Formula & Symmetry & System & experiment & Theory & Remark & Calculated E$_{gap}$ [eV] \\
\hline
MgPt5Al2 & I4/mmm & - & - & r²SCAN & - & 0.00 \\
rhombohedral ordered Cr$_{3}$Sn$_{0.5}$Si$_{0.5}$ & R$\bar{3}$ & - & - & HSEsol & - & 0.00 \\
rhombohedral silicon phosphide & R3m & - & SiP (Cmc21): band gap = 1.71 eV & HSE06+D3(BJ) & - & 0.51 \\
InGa$_{2}$TeSe$_{2}$ & - & freestanding sheet, in-plane uniaxial ε = +3%, ⊥ shortest lattice translation & - & HSE06@PBE & - & 1.68 \\
Zr2ZnC & P63/mmc & - & - & MS-PBEl & - & 0.00 \\
tetragonal Mn$_{5}$CoPd$_{3}$Pt & P4mm & - & - & HSE & - & 0.00 \\
tetragonal Y$_{6}$Ir$_{4}$AgAu & I4/mmm & - & - & rev-vdW-DF2 & - & 0.00 \\
orthorhombic barium metaniobate & Pmma & -0.8% (010) biaxial strain & unstrained BaNb2O6 (C2221): band gap = 3.77 eV (powder, diffuse reflectance) & TPSSh & - & 2.80 \\
cubic lanthanum zirconate & Fd$\bar{3}$m & -1.2% (111) biaxial strain & - & RS-DDH & - & 6.17 \\
monoclinic ordered GaTa$_{0.25}$Nb$_{0.75}$O$_{4}$ & C2 & -3.6% uniaxial deformation along [001] & - & DD-r²SCANH & - & 5.40 \\
monoclinic gold monoselenide & C2/c & - & AuSe (β, C2/m): band gap = 0.7 eV (bulk) & WC & - & 0.00 \\
hexagonal ScFeSb & P6$_{3}$mc & - & - & HSE & - & 0.00 \\
trigonal ordered Hf$_{0.75}$Zr$_{0.25}$S$_{1.25}$Te$_{0.75}$ & P3m1 & - & - & HSEsol & - & 0.00 \\
monoclinic W$_{3}$CrO$_{12}$ & Cm & - & - & AM05 & doubtful: the cells may differ in a second way, such as a distortion that only some of them made, so their differences needn't come from the stated change & 1.28 \\
CrP2 & P-6m2 & - & - & vdW-DF3-opt1 & - & 0.00 \\
Cd2SeTe & P3m1 & +2% biaxial strain in the (11-20) plane & - & HSE & - & 0.84 \\
ZrTiPd2Si2 & I-4 & - & - & DFT-LDA & - & 0.00 \\
monoclinic Ba$_{2}$Sr$_{4}$N$_{3}$H$_{3}$ & C2/m & +1% (010) biaxial strain & - & HSE & - & 2.60 \\
brookite titanium dioxide & - & sheared by +6.75% between the [010] and [001] axes & unstrained TiO2 (brookite, Pbca): band gap = 3.0 eV & SCAN & - & 2.86 \\
tetragonal Ag$_{2}$NiGeSe$_{4}$ & I$\bar{4}$ & antiferromagnetic order between adjacent (001) planes & - & HSE & doubtful & 1.02 \\
face-centered cubic silver & - & -1.5% (111) biaxial strain & unstrained Ag (Fm-3m): band gap = 0 eV (a metal, no gap) & SCC-DFTB (tight binding) & - & 0.00 \\
monoclinic C$_{5}$H$_{8}$NO$_{3}$PS & P2$_{1}$/c & P = 3 GPa & - & HSE06+D3(BJ) & - & 3.71 \\
orthorhombic CH$_{3}$Cl & Cmc2$_{1}$ & P = 4.5 GPa & - & HSE06+D3 & - & 7.26 \\
triclinic C$_{22}$H$_{12}$N$_{2}$O$_{2}$S & P$\bar{1}$ & P = 1 GPa & - & DSH & - & 2.30 \\